First-principles data

formula; symmetry; case; functional; result; measured
RbSrCO3F; P-6m2; +1% biaxial strain parallel to (10-10); MS0; volume 17.1 Å³/atom; unstrained RbSrCO3F (P-6m2): volume 16.65 Å³/atom (293 K, diffraction)
BaLu2Ag3; P4/mmm; -; PET-OMat-S (machine-learned potential); formation energy -0.28 eV/atom; -